DFT results

PET-MAD-S 1.6 (machine-learned potential) predicts that CuAlSn2P4 (space group I-4) has a c44 of 49.42 GPa.
HSE06 gives stishovite (SiO2) (space group P4_2/mnm) a calculated minimum direct band gap of 7.111 eV. Experimentally, SiO2 (P42/mnm) has an optical gap of 8.75 eV (single crystal, 290 K, optical absorption threshold).
HSEsol predicts that WZr3S2Se6 (space group P3m1) (in the WMo3S2Se6 lattice) has a calculated band gap of 0.00 eV.
GW (G₀W₀@PBE) predicts that ZnSiN2 (space group R3m) (+1.5% (0001) biaxial strain, out-of-plane dimension fixed) has a calculated minimum direct band gap of 1.560 eV.
PBEsol predicts that cuprite-type Ag2O (biaxially strained by +0.8% in the (001) plane) has a lowest zone-centre optic mode frequency (negative when imaginary) of 42.39 1/cm.
PBEsol gives MoAg (space group Cmmm) (-2% axial strain in the [001] direction) a cell volume per atom of 15.5 Å³ per atom.
r²SCAN gives Sn2Pb3Si3 (space group P3m1) (under an applied pressure of 2 GPa) a density of states N(E) averaged over approximately EF ± 0.2 eV of 0.257 states/eV per atom.
PBEsol gives TiHfCN (space group P4/mmm) (biaxially strained by -1% in the (001) plane) a cell volume per atom of 10.6 Å³ per atom.
PBE gives BaAl2Si2 (space group Pnma) (biaxially strained by -2.25% in the (001) plane) a density of states N(E) averaged over approximately EF ± 0.4 eV of 0.142 states/eV per atom.
SevenNet-0 (machine-learned potential) gives In2GaSb3 (space group Imm2) a B0 of 37 GPa.
PBE+D3(BJ) predicts that In2S3 (space group R-3m) (biaxially strained by +1.5% in the (0001) plane) has a unit cell dimension a of 3.867 Å, a c-axis lattice parameter of 26.01 Å, a calculated density of 4.820 g/cm³, a mean NN distance of 2.598 Å, a shortest center-to-vertex distance in the In coordination polyhedron of 2.536 Å and a maximum distance from In to its first-shell neighbors of 2.846 Å. Measurements on unstrained In2S3 (β, I41/amd) find a density of 4.63 g/cm³ (300 K).
r2SCAN0 gives Pb4S2SeTe (space group Cmmm) (+2% uniaxial strain along [010]) a calculated band gap of 1.29 eV.
r²SCAN gives Pb2SnSe3 (space group P-3m1) (at 1 GPa) a cell volume per atom of 28.2 Å³ per atom.
PBEsol predicts that α-Fe has a net magnetization of 2.12 μB/atom. In the lab, it shows a saturation moment per atom of 2.22 μB (magnetization).
HSE06@PBE gives Ge3Si3N8 (space group Imm2) (-1.5% uniaxial strain along [100]) a calculated band gap of 3.36 eV.
PET-MAD-S 1.6 (machine-learned potential) gives TiNbGe2Si2 (space group C2) a cell volume per atom of 15.1 Å³ per atom.
HSE06 predicts that antifluorite Na2S has a calculated minimum direct band gap of 3.368 eV.
r2SCAN+rVV10 predicts that GaBNP (space group P3m1) (under an applied pressure of 1 GPa) has a density of states N(E) averaged over approximately EF ± 0.2 eV of 0.136 states/eV per atom.
PBE+D3(BJ) gives ordered AlAs0.75Sb0.25 (space group R3m) (biaxially strained by +1% in the (0001) plane) a cell volume per atom of 24.8 Å³ per atom.
PBEsol predicts that Pt7Li (space group Fm-3m) has a density of states N(E) averaged over approximately EF ± 0.2 eV of 1.159 states/eV per atom, a Hill shear modulus of 95.59 GPa, a Young's modulus (Voigt–Reuss–Hill average) of 254.8 GPa, a c11 of 349.1 GPa, a c12 of 206.2 GPa and a c44 of 116.1 GPa.
GLLB-SC predicts that a sheet of MoSe2 has a calculated minimum direct band gap of 2.175 eV.
PBE0@PBE gives a sheet of ZrNCl (+0.75% uniaxial strain in its plane, at right angles to a shortest lattice vector) an E_vac − E_CBM of 3.93 eV.
EAM (force field) gives L10 TiAl (under an applied pressure of 3 GPa) (remark: without LO-TO splitting) a highest phonon wavenumber at q = 0 (without LO–TO splitting) of 432 1/cm.
PBE gives wurtzite MgO (space group P63mc) (+2.25% biaxial strain in the (0001) plane) an E_strained − E_unstrained of 4.648 meV/atom and a ⟨σ∥⟩ (tension positive) of 1.499 GPa.